DFT results

GaAl₂(PO₄)₃ [C2]; G0W0 with the Bethe-Salpeter equation (from r²SCAN) (remark: estimated for the indirect exciton, with the direct one at 7.89 eV); calculated G0W0+BSE optical gap 7.77 eV
wolframite InTaO4 [P2/c]; G0W0 with the Bethe-Salpeter equation (from r²SCAN) (remark: estimated for the indirect exciton, with the direct one at 5.30 eV); calculated G0W0+BSE optical gap 5.08 eV
C₇H₇N₂SBr [C2/c]; G0W0 with the Bethe-Salpeter equation (from r²SCAN) (remark: estimated for the indirect exciton, with the direct one at 4.32 eV); calculated G0W0+BSE optical gap 4.21 eV
Rb₇NbAs₄ [Pmn2₁]; G0W0 with the Bethe-Salpeter equation (from r²SCAN) (remark: estimated for the indirect exciton, with the direct one at 1.61 eV); calculated G0W0+BSE optical gap 1.52 eV [expt.: band gap 1.8 eV]
T2-MgAl₂C₂; G0W0 with the Wannier-Mott model (from r²SCAN) (remark: estimated for the indirect exciton, with the direct one at 4.03 eV, and with the binding by the Wannier-Mott model); calculated G0W0+BSE optical gap 2.72 eV
perovskite YScO₃; G0W0 with the Bethe-Salpeter equation (from r²SCAN); calculated G0W0+BSE optical gap 6.37 eV; G0W0-BSE energy of the first direct exciton 6.41 eV; calculated exciton binding energy Eb accounted for in the optical band gap 0.75 eV [expt.: YScO3 (amorphous): band gap 6.0 eV (film)]
Mg6GeO8 [Fm-3m]; G0W0 with the Bethe-Salpeter equation (from r²SCAN); calculated G0W0+BSE optical gap 7.12 eV; G0W0-BSE energy of the first direct exciton 7.12 eV; calculated exciton binding energy Eb accounted for in the optical band gap 0.49 eV
ilmenite-type MgTiO₃; G0W0 with the Bethe-Salpeter equation (from r²SCAN); calculated G0W0+BSE optical gap 4.85 eV; G0W0-BSE energy of the first direct exciton 4.86 eV; calculated exciton binding energy Eb accounted for in the optical band gap 1.07 eV [expt.: band gap 3.7 eV (298 K)]
Zr₃WN₆ [Cmc2₁]; G0W0 with the Bethe-Salpeter equation (from r²SCAN) (remark: estimated for the indirect exciton, with the direct one at 2.66 eV); calculated G0W0+BSE optical gap 2.34 eV
C₆H₇O₂N₃ [P2₁2₁2₁]; G0W0 with the Bethe-Salpeter equation (from r²SCAN) (remark: estimated for the indirect exciton, with the direct one at 2.52 eV); calculated G0W0+BSE optical gap 2.14 eV
Li6Ti2O7 [C2/c]; G0W0 with the Bethe-Salpeter equation (from r²SCAN); calculated G0W0+BSE optical gap 4.38 eV; G0W0-BSE energy of the first direct exciton 4.42 eV; calculated exciton binding energy Eb accounted for in the optical band gap 1.04 eV
MgAl₁₀O₁₆ [R3m]; G0W0 with the Bethe-Salpeter equation (from r²SCAN); calculated G0W0+BSE optical gap 7.61 eV; calculated exciton binding energy Eb accounted for in the optical band gap 0.56 eV
SrWN3 [P1]; G0W0 with the Bethe-Salpeter equation (from r²SCAN) (remark: estimated for the indirect exciton, with the direct one at 1.96 eV); calculated G0W0+BSE optical gap 1.73 eV
Y2ZrMoO8 [I-4]; G0W0 with the Bethe-Salpeter equation (from r²SCAN); calculated G0W0+BSE optical gap 3.64 eV; G0W0-BSE energy of the first direct exciton 3.64 eV; calculated exciton binding energy Eb accounted for in the optical band gap 0.78 eV
Ba3Sr4O7 [C2/m]; G0W0 with the Bethe-Salpeter equation (from r²SCAN); calculated G0W0+BSE optical gap 4.26 eV; G0W0-BSE energy of the first direct exciton 4.27 eV; calculated exciton binding energy Eb accounted for in the optical band gap 0.51 eV
pseudobrookite Sc₂TiO₅; G0W0 with the Bethe-Salpeter equation (from r²SCAN) (remark: estimated for the indirect exciton, with the direct one at 4.43 eV); calculated G0W0+BSE optical gap 4.34 eV
Mg₃WN₄ [Pmn2₁]; G0W0 with the Bethe-Salpeter equation (from r²SCAN) (remark: estimated for the indirect exciton, with the direct one at 4.43 eV); calculated G0W0+BSE optical gap 4.21 eV
BaIn4Te7 [Pmn21]; G0W0 with the Wannier-Mott model (from r²SCAN) (remark: with the binding by the Wannier-Mott model); calculated G0W0+BSE optical gap 2.21 eV; G0W0-BSE energy of the first direct exciton 2.21 eV
ZrS₃ [P2₁/m]; G0W0 with the Bethe-Salpeter equation (from r²SCAN) (remark: estimated for the indirect exciton, with the direct one at 2.09 eV); calculated G0W0+BSE optical gap 2.01 eV [expt.: optical gap 2.17 eV (monoclinic, single crystal, optical transmission)]
Hf7SiO16 [P1]; G0W0 with the Bethe-Salpeter equation (from r²SCAN); calculated G0W0+BSE optical gap 5.83 eV; calculated exciton binding energy Eb accounted for in the optical band gap 0.82 eV
3R-CuAlO₂; G0W0 with the Bethe-Salpeter equation (from r²SCAN) (remark: estimated for the indirect exciton, with the direct one at 2.78 eV); calculated G0W0+BSE optical gap 2.66 eV
Hf₃ZrO₈ [P1]; G0W0 with the Bethe-Salpeter equation (from r²SCAN) (remark: estimated for the indirect exciton, with the direct one at 5.76 eV); calculated G0W0+BSE optical gap 5.47 eV
InAlO₃ [P6₃/mmc]; G0W0 with the Bethe-Salpeter equation (from r²SCAN) (remark: estimated for the indirect exciton, with the direct one at 4.95 eV); calculated G0W0+BSE optical gap 4.52 eV
Y2P4O13 [C2221]; G0W0 with the Bethe-Salpeter equation (from r²SCAN); calculated G0W0+BSE optical gap 8.15 eV; G0W0-BSE energy of the first direct exciton 8.15 eV; calculated exciton binding energy Eb accounted for in the optical band gap 0.91 eV
CdZn₃S₄ [P4̄3m]; G0W0 with the Wannier-Mott model (from r²SCAN) (remark: with the binding by the Wannier-Mott model); calculated G0W0+BSE optical gap 3.10 eV; G0W0-BSE energy of the first direct exciton 3.10 eV [expt.: Cd0.25Zn0.75S (alloy, P63mc): band gap 3.2 eV (film, optical absorption)]
LiNbO₂ [P6₃/mmc]; G0W0 with the Bethe-Salpeter equation (from r²SCAN); calculated G0W0+BSE optical gap 2.33 eV; G0W0-BSE energy of the first direct exciton 2.33 eV; calculated exciton binding energy Eb accounted for in the optical band gap 0.17 eV
GaTeCl [Pnnm]; G0W0 with the Wannier-Mott model (from r²SCAN) (remark: with the binding by the Wannier-Mott model); calculated G0W0+BSE optical gap 3.32 eV; G0W0-BSE energy of the first direct exciton 3.35 eV
K₃PO₄ [Pnma]; G0W0 with the Bethe-Salpeter equation (from r²SCAN); calculated G0W0+BSE optical gap 6.29 eV; G0W0-BSE energy of the first direct exciton 6.29 eV; calculated exciton binding energy Eb accounted for in the optical band gap 1.12 eV
Na2O [Fm-3m]; G0W0 with the Bethe-Salpeter equation (from r²SCAN); calculated G0W0+BSE optical gap 4.02 eV; G0W0-BSE energy of the first direct exciton 4.02 eV; lowest singlet exciton binding energy based on G0W0 quasiparticle energies 0.59 eV
Ca₂WMoO₈ [I4̄]; G0W0 with the Bethe-Salpeter equation (from r²SCAN); calculated G0W0+BSE optical gap 4.42 eV; G0W0-BSE energy of the first direct exciton 4.42 eV; calculated exciton binding energy Eb accounted for in the optical band gap 1.60 eV
AgAlSnSe4 [I-4]; G0W0 with the Wannier-Mott model (from r²SCAN) (remark: with the binding by the Wannier-Mott model); calculated G0W0+BSE optical gap 2.30 eV; G0W0-BSE energy of the first direct exciton 2.30 eV [expt.: AgAlSnSe4 (tetragonal): band gap 1.85 eV]
Ag2MgScF7 [Imm2]; G0W0 with the Bethe-Salpeter equation (from r²SCAN); calculated G0W0+BSE optical gap 3.78 eV; G0W0-BSE energy of the first direct exciton 3.88 eV; calculated exciton binding energy Eb accounted for in the optical band gap 1.87 eV